- geikielite (MgO3Ti), -3.6% uniaxial deformation along [1-100]: rigid-ion Morse (force field) volume 10.4 Å3/atom [measured: unstrained MgO3Ti (R-3): volume = 10.25 Å³/atom (diffraction)]